With PBE, we obtain for the (110) surface of MnPtSb [F-43m] (6.6 Å film) a work function of 4.5 eV. Calculations on F substituting for O in ThO2 [Fm-3m] (1 in 16) with PBEsol yield a net spin moment of the cell of 1 μB and a largest spin moment on one atom of 0.041 μB. With PBE, we obtain for neutral V_Se (next to 2 Ta and 1 Zr) in a sheet of HfZrTaSe6 (27-atom cell, from the pure elements) (remark: doubtful: it includes the strain energy of another functional's geometry) a formation energy of 2.6 eV. With HSE06, we obtain for the (0 1 0) facet of brookite (TiO2) (4.6 Å film) a calculated band gap of 5.0 eV. Measurements on bulk TiO2 (brookite, Pbca) find a band gap of 3.0 eV. With PBE, we obtain for the (0 1 0) facet of BaSb2 [C2/m] (10.3 Å film) a density of states within about 0.2 eV of the Fermi level of 0.627 states/eV per atom. With PBEsol, we obtain for the (1 0 0) facet of PtCu2 [I4/mmm] (5.5 Å film) a density of states within about 0.2 eV of the Fermi level of 0.667 states/eV per atom. Calculations on neutral Sb_Ga (next to 2 P and 2 Sb) in InGa2PSb2 [Imm2] (30-atom cell, from the pure elements) with SevenNet-l3i5 (machine-learned potential) yield a formation energy of 1.1 eV. With PBE, we obtain for neutral v_K in K2MnV2O7 [P-42_1m] (24-atom cell) a net spin moment of the cell of 9 μB and a largest spin moment on one atom of 4.551 μB. With revPBE+D3(BJ), we obtain for the (11-20) facet of Ca2Cl3Br [P-6m2] (11.8 Å film) (remark: doubtful: it includes the strain energy of another functional's geometry) a surface energy of 0.2 J/m2. Calculations on Hf2TaNbTi4O16 [Imm2] with PBEsol yield a largest spin moment on one atom of 0.361 μB and an energy of mixing from HfNbTi2O8 and HfTaTi2O8 in the Cmm2 structure of -1.998 meV/atom. With LDA, we obtain for Zr2BC2 [Fmmm] a density of states within about 0.4 eV of the Fermi level of 0.326 states/eV per atom. Calculations on the (0 1 0) facet of BiSb3S2Te4 [Cm] (4.2 Å film) with PBE yield an electron affinity of 3.6 eV. With SevenNet-0 (machine-learned potential), we obtain for SrPbHfTiO6 [I-4] a highest zone-centre vibration of the computed cell of 784.6 cm⁻¹. With PET-OMat-S (machine-learned potential), we obtain for the (1 0 0) facet of GeC3 [Imm2] (4.2 Å film) a surface energy of 1.0 J/m2. With SevenNet-0 (machine-learned potential), we obtain for Ti3CN2 [P21/m] a shear modulus (Hill average) of 153.1 GPa, a Young's modulus (Hill average) of 389.4 GPa and a Poisson's ratio (Hill average) of 0.272. With BLYP, we obtain for a (110) film of AgPb (about 13 Å thick, with Hg for the outermost Ag) a work function of 3.8 eV. With PBEsol, we obtain for a neutral W vacancy (site 1 of 2) in TaW3Si8 [Fmmm] (24-atom cell) a density of states within about 0.4 eV of the Fermi level of 0.304 states/eV per atom. Calculations on Hf2CO [R-3m] with PBE yield a density of states within about 0.4 eV of the Fermi level of 0.267 states/eV per atom. With PBE, we obtain for Ge substituting for As in GaAlAsSb [R3m] (under +2% of biaxial strain in the (0001) plane (on the ordered crystal's own axes), 1 in 7) a lattice constant a of 4.307 Å, a lattice constant c of 20.69 Å, a mean distance from the doped site to its 4 nearest neighbours of 2.525 Å and a change in volume per atom of 0.552 %. Calculations on 3R-MoSe2 with HSE06@PBE yield a calculated band gap of 1.1 eV. In the lab, MoSe2 (3-layer polytype, R3m) shows an optical gap of 1.51 eV (nanostructure, 2 layers, photoluminescence). With LDA, we obtain for O_P in ZrRuP [Pnma] (25% O) a density of states within about 0.4 eV of the Fermi level of 0.634 states/eV per atom. With vdW-DF-C09, we obtain for Ca2TiGeN4 [I-4] a formation energy of -1.4 eV/atom. With PBE, we obtain for the (0001) facet of Zr3C2 [R-3c] (10.7 Å film) a density of states within about 0.4 eV of the Fermi level of 0.726 states/eV per atom. Calculations on Ag_Ru in TiRu2Al [P4/mmm] (25% Ag) with PBEsol yield a density of states within about 0.4 eV of the Fermi level of 0.374 states/eV per atom. Calculations on the (010) surface of PtPdGeSi [Pmc21] (18.5 Å film) with r2SCAN yield a density of states within about 0.2 eV of the Fermi level of 0.381 states/eV per atom. Calculations on the (11-20) facet of NaSnP [P6_3mc] (7.7 Å film) with r2SCAN yield an electron affinity of 2.5 eV. Calculations on the (0 0 1) facet of LiAlO2 [P4_12_12] (9.4 Å film) with PBE yield a surface energy of 1.6 J/m2. Calculations on a sheet of B4N3P [R-3m] (5 layers) with PBE+D3(BJ) (remark: doubtful) yield an electron affinity of 3.3 eV. With revPBE, we obtain for the (0001) facet of D019 Ti3In [P6_3/mmc] (4.7 Å film) (remark: doubtful: it includes the strain energy of another functional's geometry) a surface energy of 1.6 J/m2. With PBEsol+D3(BJ), we obtain for a (11-20) film of CaSi2 (about 12 Å thick, with Ba for the outermost Ca) a density of states within about 0.2 eV of the Fermi level of 0.255 states/eV per atom. Calculations on neutral V_Sb (site 4 of 4) in a sheet of Sb4AsTe4Br (20-atom cell, from the pure elements) with PBE (remark: doubtful: it includes the strain energy of another functional's geometry) yield a formation energy of 1.0 eV. Calculations on the (1 0 0) facet of CaCoNiP2 [I-4m2] (7.7 Å film) with PET-OMat-S (machine-learned potential) yield a surface energy of 1.1 J/m2.